Calculations on CdSnTe2 [I-42d, No. 122] (temperature: 300, bands: hse06, doping: 20) with Boltzmann transport at a constant relaxation time (r²SCAN's bands fitted to HSE06's, with spin-orbit coupling) yield a Seebeck coefficient with 10²⁰ electrons per cm³ at 300 K from the bands alone of -91 μV/K, a conductivity mass with 10²⁰ electrons per cm³ at 300 K of 0.38 mₑ, a complexity factor with 10²⁰ electrons per cm³ at 300 K of 2.5, a peak power factor with electrons at 300 K for 10 fs of 6.4 μW/(cm K²), a peak power factor with electrons at 300 K for 10 fs along the best axis of 8.5 μW/(cm K²) and a ratio of the best axis's peak power factor with electrons at 300 K to the worst axis's at that doping of 3.9.
Calculations on Ca6La6ScGa12Hf6SbO48 (10-11) [R-3, No. 148] with r2SCAN (remark: perhaps lowered by a distortion) yield a surface energy of 1.4 J/m².
Calculations on NdLuSc2O6 (001) [P21/m, No. 11] with r2SCAN yield a surface energy of 1.6 J/m².
With r²SCANh, we obtain for wurtzite MnS a band gap by r2SCANh of 3.59 eV and an excess of the least direct gap over the band gap by r2SCANh of 0.04 eV.
With r²SCAN+rVV10, we obtain for RbTlCdSe3 [C2/c, No. 15] a net magnetic moment of 0.0 μB per atom.
With r²SCAN+rVV10, we obtain for hcp Xe [P63/mmc, No. 194] a theoretical band gap of 6.8 eV. When Xe (Fm-3m) is measured, the band gap is 9.33 eV (limit of the j=3/2 exciton series).
Calculations on Al2TiSn3Ta2O16 [P2, No. 3] with r2SCAN yield a net magnetic moment of 0.0 μB per atom.
With r2SCAN, we obtain for Sc2Tc3Ni [R-3m, No. 166] a formation energy of -0.4 eV per atom.
With r²SCAN+rVV10, we obtain for RuInGa2 [Pmn21, No. 31] a volume of 19 Å³ per atom.
With r2SCAN, we obtain for Ag2HgAsP [Cmc21, No. 36] a theoretical least direct gap of 0.94 eV.
Calculations on K3NaZnP14 [P1, No. 1] with HSE06 yield a theoretical least direct gap of 2.89 eV.
Calculations on TaNbSiTe4 [P21/c, No. 14] with r²SCAN+rVV10 yield a lattice thermal conductivity along a at 300 K by the Boltzmann equation in r2SCAN of 18.37 W/(m K), a lattice thermal conductivity along b at 300 K by the Boltzmann equation in r2SCAN of 17.87 W/(m K), a lattice thermal conductivity along c at 300 K by the Boltzmann equation in r2SCAN of 2.96 W/(m K), a free path beyond which half of the heat is carried at 300 K by the Boltzmann equation in r2SCAN of 119.5 nm, a mean lattice thermal conductivity with one isotope of each element at 300 K by the Boltzmann equation in r2SCAN of 12.85 W/(m K) and a share of the heat-carrying phonons' scattering that is by four-phonon collisions at 300 K by the Boltzmann equation in r2SCAN of 2.0 %.